YVO4 (I41/amd): theory against experiment

Young's modulus
- calculated, DFT-r2SCAN: 141 GPa
- calculated, PET-OMAD-S (machine-learned potential): 132.3 GPa
- calculated, r2SCAN+rVV10: 142 GPa
- calculated, DFT-HSE06: 142.3 GPa
- calculated, MACE-MPA-0 (machine-learned potential): 127 GPa
- calculated, r2SCAN+U: 141 GPa
- calculated, PET-OMat-S+D3(BJ) (machine-learned potential): 128.5 GPa
- calculated, DFT-PBEsol: 135.5 GPa
- lab: 133 GPa

Volume
- calculated, LDA+U: 12.69 Å³/atom
- calculated, SOGGA: 13.08 Å³/atom
- calculated, DFT-PBEsol: 13.15 Å³/atom
- calculated, revTPSS: 13.45 Å³/atom
- calculated, PBE0: 13.23 Å³/atom
- calculated, vdW-DF2: 14.12 Å³/atom
- calculated, SCAN: 13.22 Å³/atom
- calculated, DFT-PBE: 13.6 Å³/atom
- calculated, DFT-HSE06: 13.24 Å³/atom
- calculated, rev-vdW-DF2: 13.37 Å³/atom
- calculated, optB86b-vdW: 13.34 Å³/atom
- calculated, DFT-r2SCAN: 13.32 Å³/atom
- calculated, WC: 13.19 Å³/atom
- calculated, r2SCAN+rVV10: 13.19 Å³/atom
- lab: 13.28 Å³/atom (diffraction)

Lattice constant a
- calculated, BEEF-vdW: 7.214 Å
- calculated, DFT-PBEsol: 7.108 Å
- calculated, revTPSS: 7.165 Å
- calculated, SCAN: 7.112 Å
- calculated, vdW-DF-cx: 7.12 Å
- calculated, PBE0: 7.122 Å
- calculated, PBE+U: 7.189 Å
- calculated, revPBE: 7.248 Å
- calculated, DFT-PBE: 7.191 Å
- calculated, DFT-HSE06: 7.122 Å
- calculated, DFT (LDA): 7.036 Å
- calculated, DFT-r2SCAN: 7.13 Å
- calculated, LAK: 7.168 Å
- calculated, rVV10: 7.18 Å
- lab: 7.12 Å (zircon)
- lab: 7.118 Å (zircon, 293 K, diffraction)
- lab: 7.119 Å (zircon type, X-ray diffraction)
- lab: 7.119 Å (X-ray powder diffraction)